[vdW-DF3-opt1] tetragonal AlReSi (space group P4/nmm, tetragonal): calculated minimum direct band gap = 1.178 eV
[r2SCAN] orthorhombic Au2CsO4Rb (space group Amm2, orthorhombic), under an applied pressure of 2 GPa: volume = 21.1 A^3/atom
[optB88-vdW] trigonal Al2InN3 (space group P-3m1, trigonal), uniaxial [11-20] strain of +0.8%: strain energy = 0.663 meV atom⁻¹, uniaxial stress σ (positive in tension) = 2.803 GPa
[MACE-MPA-0+D3(BJ) (machine-learned potential)] HfCl3Br (space group Pmn21): wavenumber of the lowest-lying optical phonon at the Brillouin zone centre (negative if imaginary) = 25.52 cm^-1
[r2SCAN] monoclinic Cu2K3RbSb2 (space group Pm, monoclinic): bulk modulus B = 19 GPa
[rVV10] monoclinic GeSbTe3 (space group P21/m, monoclinic), under an applied pressure of 0.5 GPa: volume = 31.5 A^3/atom
[PBEsol] CdRuF6 (space group R-3): polycrystalline transverse sound velocity = 1.677 km/s, θD^el = 228.7 K
[OFR2] orthorhombic Cu2GeS2Se2Zn (space group Fmm2, orthorhombic) (remark: doubtful: it includes the strain energy of another functional's geometry): formation energy from the elements = -0.44 eV per atom
[HSE06] rhombohedral Au3Bi2H3La3Sb (space group R3, rhombohedral): volume = 21.6 A^3/atom
[r2SCAN] orthorhombic BaCu3O4 (space group Cmmm, orthorhombic): magnetic moment = 0.12 μB/atom
[HSE06] In2HfN3 (space group P-3m1): volume = 12.4 A^3/atom
[HSE06] Ir2CdAl (space group P4/mmm): calculated band gap = 0.00 eV
[PBEsol] rhombohedral Ca2O7SY4 (space group R3m, rhombohedral), lattice parameters set to Ca2In4SO7 values: wavenumber of the lowest-lying optical phonon at the Brillouin zone centre (negative if imaginary) = 49.78 cm^-1, mean electronic dielectric constant ε∞ = 4.266, direction-averaged n(0) = 2.065, Δn (ne − no) = 0.017
[HSE06+BSE] trigonal BrCs3F2 (space group P-3m1, trigonal), (10-10) in-plane biaxial strain of -4.5%, no out-of-plane cell relaxation: binding energy of the lowest zero-momentum exciton = 0.781 eV, lowest bright exciton energy = 4.962 eV, refractive index at 589 nm including excitonic effects = 1.742
[HSE06] rhombohedral ordered CdSe0.6Te0.4 (space group R3m, rhombohedral), uniaxial [0001] strain of +0.75%: calculated band gap = 0.95 eV [expt.: CdSe0.6Te0.4 (hexagonal, P63mc): band gap 1.55 eV (film, optical absorption)]
[HLE17] zincblende AsB, -1% equibiaxial strain in (110): calculated minimum direct band gap = 3.630 eV [expt.: unstrained AsB (zinc blende, F-43m): smallest direct gap 4.12 eV (300 K, spectroscopic ellipsometry)]
[PBEsol] tetragonal CdMgP4Si2 (space group I-4, tetragonal): formation energy from the elements = -0.32 eV per atom
[HSE12s] Sc3SbSe2 (space group Immm), at 0.5 GPa: DOS near EF (about ±0.2 eV) = 0.425 states/eV per atom
[PBEsol+SOC] trigonal PSe2Y3 (space group P-3m1, trigonal): DOS near EF (about ±0.2 eV) = 0.422 states/eV per atom
[HSE06] orthorhombic AlMo3Nb2 (space group Cmmm, orthorhombic): calculated band gap = 0.00 eV
[HSE06] monoclinic PSc4Te4 (space group C2/m, monoclinic): volume = 25.7 A^3/atom
[r2SCAN+SOC] tetragonal MgScY2 (space group P4mm, tetragonal): DOS near EF (about ±0.2 eV) = 1.369 states/eV per atom, Fermi velocity averaged over the Fermi surface = 1.957 10⁵ m/s
[mBEEF] SnGe (space group P63mc), -0.5% uniaxial strain along [0001]: volume = 28.9 A^3/atom
[PBEsol] hexagonal Al3Ir2Sc (space group P6/mmm, hexagonal): bulk modulus B = 160 GPa
[r2SCAN] hexagonal Ga5IrSc3 (space group P-62m, hexagonal): room-temperature resistivity = 26.8 uOhm cm
[HSE12] trigonal Ge2SrZn2 (space group P-3m1, trigonal): DOS near EF (about ±0.2 eV) = 0.306 states/eV per atom
[MACE-MPA-0+D3(BJ) (machine-learned potential)] trigonal SSe2Sr3 (space group P-3m1, trigonal): elastic constant C44 = 40.29 GPa, Voigt-Reuss-Hill Poisson ratio ν_VRH = 0.231, longitudinal sound speed in the polycrystalline material = 4.569 km/s, polycrystalline transverse sound velocity = 2.703 km/s, θD^el = 290.2 K
[PBEsol] Sr2In2O5 (space group I-42m): bulk modulus B = 107 GPa
[r2SCAN] tetragonal Au2In2La (space group I4/mmm, tetragonal): unit-cell parameter a = 4.408 Å, lattice parameter c = 12.36 Å, crystallographic density Dx = 10.54 g/cm3, average distance from each atom to its closest neighbor = 2.881 Å
[PBEsol] Ba2AlNbO6 (space group P4/mmm): bulk modulus B = 169 GPa
[PET-MAD-S 1.6 (machine-learned potential)] cubic MoPdTiZr (space group F-43m, cubic): volume = 17.0 A^3/atom
[r2SCAN] cubic NbRh3 (space group Pm-3m, cubic), -1% equibiaxial strain in (111) (remark: doubtful): strain energy = 5.570 meV atom⁻¹